DFT results

Lu2Sn2O7 (space group C2/m)
functional: HSE06@PBE
calculated E_g^dir: 4.489 eV

InAgZr2O6 (space group I-42m)
functional: GGA-PBE
m_e*: 0.31 m₀

TiYO3 (space group Pm-3m, no. 221)
functional: GGA-PBEsol
density of states within about 0.2 eV of the Fermi energy: 0.365 states/eV per atom
isotropic shear modulus μ (Hill approximation): 63.76 GPa
Hill Young's modulus E_H: 173.3 GPa
elastic stiffness constant C11: 380.3 GPa
elastic stiffness constant C12: 117.3 GPa
elastic stiffness constant C44: 37.45 GPa

W4Ta3 (space group I4mm)
functional: MACE-MPA-0 (machine-learned potential)
volume: 17.3 A^3/atom

Pb5S2Se2Te (space group I-4m2), at 0.5 GPa
functional: SevenNet-l3i5 (machine-learned potential)
volume: 34.9 A^3/atom

B3N2P (space group Imm2, no. 44), -0.8% uniaxial strain along [100]
functional: DFT-LDA
energy relative to the unstrained structure: 0.918 meV/atom
tension-positive uniaxial stress: -4.763 GPa

GeSe, sheet, +0.8% biaxial strain in its plane
functional: MS2
energy relative to the unstrained structure: 0.741 meV/atom
avg. in-plane σ_2D (tension > 0): 0.434 N/m

TaAlBa2O6 (space group Fm-3m, no. 225)
functional: WC
calculated E_g^dir: 3.541 eV

Sn3GeO8 (space group Cmmm)
functional: HSE
calculated E_g^dir: 2.740 eV

Mg3ZnO4 (space group C2/m), +0.5% biaxial strain in the (001) plane
functional: GGA-PBE
longest Mg bond length in the first coordination shell: 2.143 Å
lattice strain perpendicular to the (001) planes: -0.335 %

Mo3ReS8 (space group Pmm2)
functional: PBE+D3(BJ)
volume: 17.1 A^3/atom

Ti2VTa2C5 (space group R-3m), +1.5% biaxial strain in the (0001) plane
functional: GGA-PBEsol
volume: 10.3 A^3/atom

MoSi3C4 (space group Cm, no. 8), -3% uniaxial strain along [001]
functional: GGA-PBE
remark: doubtful: the average over energy may be far from the value at the Fermi level itself, and can even change the other way
density of states within about 0.4 eV of the Fermi energy: 0.232 states/eV per atom

ordered Mg0.5Cd0.5F2 (space group Cmmm, no. 65), +3% biaxial strain in the (010) plane
functional: PET-OMAD-S (machine-learned potential)
energy relative to the unstrained structure: 16.28 meV/atom
average in-plane stress (tensile positive): 6.224 GPa

wurtzite ZnSe
functional: rSCAN
remark: doubtful: it includes the strain energy of another functional's geometry
formation energy: -0.83 eV/atom
experiment: ZnSe (F-43m): formation enthalpy = -163 kJ/mol, or -0.846 eV/atom

AlGaInP3 (space group Imm2, no. 44), +1% biaxial strain in the (001) plane
functional: GGA-PBE
volume: 22.8 A^3/atom

VMg4N4 (space group P-43m, no. 215), spins ferromagnetic
functional: LAK
volume: 12.3 A^3/atom

SnMo3S4Se4 (space group Pmm2, no. 25), -0.75% biaxial strain in the (010) plane
functional: DFT-LDA
density of states within about 0.4 eV of the Fermi energy: 0.239 states/eV per atom

GeSn2C2 (space group Imm2), at 1.5 GPa
functional: r²SCAN+rVV10
calculated band gap: 0.00 eV

Ba2OCl2 (space group Cmmm)
functional: mBJ
m_e*: 0.72 m₀

HfTiSi2 (space group Pmm2)
functional: AM05
density of states within about 0.4 eV of the Fermi energy: 0.483 states/eV per atom

IrNi (space group P4/mmm), on the lattice of CoNi
functional: r²SCAN
isotropic shear modulus μ (Hill approximation): 233.0 GPa
Hill Young's modulus E_H: 621.2 GPa
elastic stiffness constant C11: 1138 GPa
elastic stiffness constant C12: 412.7 GPa
elastic stiffness constant C13: 474.9 GPa
elastic stiffness constant C33: 705.6 GPa

cuprite Cu2O
functional: PET-OMAD-S+D3(BJ) (machine-learned potential)
elastic stiffness constant C11: 136.9 GPa
elastic stiffness constant C12: 141.7 GPa
elastic stiffness constant C44: 7.48 GPa
experiment: C11 = 121 GPa, C12 = 100.3 GPa (pulse-echo), C44 = 12.14 GPa (293 K, ultrasonic pulse echo)

ordered Ge1.5Si1.5N4 (space group C2, no. 5)
functional: GGA-PBEsol
remark: without LO-TO splitting
highest phonon wavenumber at q = 0 (without LO–TO splitting): 911 cm-1

CoAuIn2 (space group Cmmm)
functional: PET-OMat-S (machine-learned potential)
volume: 20.4 A^3/atom

Ga4TeSeS2 (space group Pm, no. 6)
functional: DFT-LDA
formation energy: -0.49 eV/atom

Rh3W (space group P63/mmc, no. 194), +1% biaxial strain in the (0001) plane
functional: GGA-PBE
length of lattice vector a: 5.560 Å
c: 4.344 Å
ρ_calc: 14.07 g/cc
mean nearest-neighbor separation: 2.698 Å
minimum first-shell distance around W: 2.698 Å
longest W bond length in the first coordination shell: 2.780 Å
experiment: unstrained Rh3W (P63/mmc): a = 5.453, c = 4.35 Å (diffraction)

Ta2Bi2SrO9 (space group I4/mmm, no. 139), at 4 GPa
functional: PET-OMat-S (machine-learned potential)
volume: 13.4 A^3/atom
experiment: Ta2Bi2SrO9 (I4/mmm) at ambient pressure: volume = 13.85 Å³/atom (diffraction)

Fe3CoNi (space group Fmm2)
functional: GGA-PBEsol
remark: doubtful
density of states within about 0.2 eV of the Fermi energy: 0.888 states/eV per atom

Ti2WCN2 (space group P3m1)
functional: GGA-PBE
density of states within about 0.2 eV of the Fermi energy: 0.450 states/eV per atom

ZrSi7C8 (space group P3m1, no. 156)
functional: GGA-PBEsol
remark: doubtful: it includes the strain energy of another functional's geometry
formation energy: -0.15 eV/atom

GaAlPSb (space group Pmm2), -1% biaxial strain in the (010) plane
functional: r²SCAN
energy relative to the unstrained structure: 2.254 meV/atom
average in-plane stress (tensile positive): -1.490 GPa